Volume: theory against experiment

Tb4Si3S12 (P21/c). In the lab it is 22.68 Å³/atom (diffraction). Calculations give 23.15 Å³/atom with r2SCAN meta-GGA.

alpha-Cu2P2O7. Measurements give 10.97 Å³/atom (diffraction). Calculations give 11.19 Å³/atom with r2SCAN meta-GGA and 10.96 Å³/atom with r2SCAN+rVV10.

HgMoO4 (C2/c). Measurements give 13.58 Å³/atom (diffraction). Calculations give 14.16 Å³/atom with HSE06 hybrid DFT, 13.59 Å³/atom with DFT (PBEsol) and 13.78 Å³/atom with r2SCAN meta-GGA.

PbFCl-type LaOI (P4/nmm). Measurements give 26.12 Å³/atom (diffraction). Calculations give 27.61 Å³/atom with r2SCAN meta-GGA, 28.15 Å³/atom with LAK and 29.43 Å³/atom with DFT (PBE).

TlMo3Te3 (P63/m). Experiment gives 25.20 Å³/atom (diffraction). Calculations give 27.08 Å³/atom with DFT (PBE), 26.74 Å³/atom with r2SCAN meta-GGA and 25.05 Å³/atom with DFT (PBEsol).

Ta3P (P42/n). Measurements give 16.15 Å³/atom (diffraction). Calculations give 16.23 Å³/atom with r2SCAN meta-GGA.

S2O5F2 (P-421c). Experiment gives 14.55 Å³/atom (diffraction). Calculations give 13.87 Å³/atom with r2SCAN+rVV10.

Na2RuO4 (P21/c). Experiment gives 12.79 Å³/atom (diffraction) and 12.77 Å³/atom (293 K, diffraction). Calculations give 12.58 Å³/atom with r2SCAN meta-GGA.

Ru9Zn7Sb8 (Fm-3m). Measurements give 17.58 Å³/atom (293 K, diffraction). Calculations give 17.57 Å³/atom with r2SCAN meta-GGA.

Li2Ag4P6O18·2H2O (P-1). Experiment gives 11.97 Å³/atom (diffraction). Calculations give 11.99 Å³/atom with r2SCAN meta-GGA.

NaInMo2O8 (P-1). Measurements give 15.82 Å³/atom (diffraction). Calculations give 15.72 Å³/atom with r2SCAN meta-GGA.

Mg3Si4O10(OH)2 (P-1). In the lab it is 10.80 Å³/atom (diffraction) and 10.12 Å³/atom (diffraction). Calculations give 10.86 Å³/atom with r2SCAN meta-GGA and 10.56 Å³/atom with r2SCAN+rVV10.